Computed values

Within SevenNet-l3i5 (machine-learned potential), CdSSe$_{3}$Zn$_{3}$ (space group R3m, #160) (uniaxial strain ∥ [1-100]: -1%) is found to have an energy relative to the unstrained cell of 0.406 meV/atom and a uniaxial stress, positive in tension of -0.531 GPa.
Ta2VO6 (space group P42/mnm) was studied in r²SCAN, where its net magnetic moment equals 0.00 μB per atom.
SeTeZn$_{2}$ (space group Pmmm, #47) was studied in GGA-PBE, where its formation energy equals -0.25 eV per atom.
Within GGA-PBE, Al2PAs (space group R3m) is found to have a mean electron effective mass of 0.32 electron masses.
Within rev-vdW-DF2, Pd3Bi2AlCl2 (space group I-4m2) (P = 1 GPa) is found to have a density of states within about 0.2 eV of the Fermi level of 0.313 states/eV per atom.
FeO$_{4}$V-II ([010], [001] shear strain component = +1.5%) was studied in GGA-PBEsol, where its mean distance to the nearest neighbour equals 1.750 Å, its shortest distance from V to its first shell of neighbours equals 1.676 Å and its longest distance from V to its first shell of neighbours equals 1.771 Å.
MoN$_{2}$Nb (space group Pmm2, #25) (at the lattice parameters of WMoN$_{2}$) was studied in DFT-LDA, where its density of states within about 0.2 eV of the Fermi level equals 0.373 states/eV per atom and its mean Fermi velocity equals 4.893 10⁵ m/s.
As$_{5}$NiOs$_{3}$Sb$_{3}$ (space group Pm, #6) (at the lattice parameters of Fe$_{3}$NiSb$_{3}$As$_{5}$) was studied in GGA-PBEsol, where its calculated band gap equals 0.00 eV.
C (space group Fd-3m, #227) was studied in GFN1-xTB (tight binding), where its bulk modulus equals 530 GPa. As measured, it has a bulk modulus of 443 GPa (diamond, 298 K).
Within GGA-PBEsol, BrLa$_{5}$Pb$_{3}$ (space group P6$_{3}$/mcm, #193) is found to have a density of 8.320 g/cm³, a mean distance to the nearest neighbour of 3.238 Å, a lattice constant a of 9.691 Å, a lattice constant c of 6.852 Å and a mean distance from the Br site to its 8 nearest neighbours of 3.175 Å.
Within LDA (VWN), Al$_{2}$CuNi$_{2}$ (space group P3m1, #156) is found to have a density of states within about 0.2 eV of the Fermi level of 0.545 states/eV per atom.
Within r²SCAN, Hf3NbO8 (space group P-4m2) (-0.8% biaxial strain in the (110) plane) is found to have a volume of 10.7 Å³ per atom.
Within HSE06@PBE, Sr2SeSO6 (space group Pm) is found to have a calculated smallest direct gap of 5.226 eV.
Within rev-vdW-DF2, NbMoSe4 (space group P-6m2) is found to have a lattice constant a of 3.376 Å, a lattice constant c of 12.89 Å, a density of 6.588 g/cm³, a mean distance to the nearest neighbour of 2.573 Å, a shortest distance from Se to its first shell of neighbours of 2.554 Å and a longest distance from Se to its first shell of neighbours of 2.592 Å.
Within DFT-LDA, CaO$_{12}$Sn$_{2}$SrZr$_{4}$ (space group I4/mmm, #139) is found to have a formation energy of -3.10 eV per atom.
Within GGA-PBEsol, delafossite AlCuO$_{2}$ (space group R-3m, #166) is found to have a volume of 9.9 Å³ per atom. In experiments on it, the volume is 10.04 Å³/atom (diffraction).
Within GGA-PBE, Ga$_{3}$LuO$_{6}$ (space group R3, #146) (remark: doubtful) is found to have a hole mass (harmonic mean over directions) of 2.529 m_e.
Within GFN1-xTB (tight binding), Ti2CN (space group Cmmm) (+3% shear strain between [100] and [010]) is found to have an energy relative to the unstrained cell of 3.137 meV/atom and a shear stress of 3.499 GPa.
CN$_{3}$Zr$_{4}$ (space group Cmmm, #65) was studied in revTPSS (remark: doubtful: it includes the strain energy of another functional's geometry), where its formation energy equals -1.70 eV per atom.
Within PBE+U, Gd2IrGe3 (space group P63/mmc) is found to have a lattice constant a of 8.495 Å and a lattice constant c of 8.086 Å.
Within GGA-PBEsol, Al$_{2}$GaInO$_{6}$ (space group P-6m2, #187) is found to have a calculated smallest direct gap of 2.034 eV.
Within GGA-PBEsol, O$_{4}$TiV (space group P-42$_{1}$m, #113) (uniaxial strain ∥ [001]: -2%) is found to have a mean transverse strain of 0.627 %.
Pb$_{3}$Zn (space group P6$_{3}$/mmc, #194) was studied in r²SCAN, where its density of states within about 0.2 eV of the Fermi level equals 0.475 states/eV per atom.
Within GGA-PBEsol, Cs2Pb2ClBr5 (space group Fmm2) (-2.4% biaxial strain in the (010) plane) is found to have a longest distance from Br to its first shell of neighbours of 3.011 Å and a strain normal to the (010) plane of 1.187 %.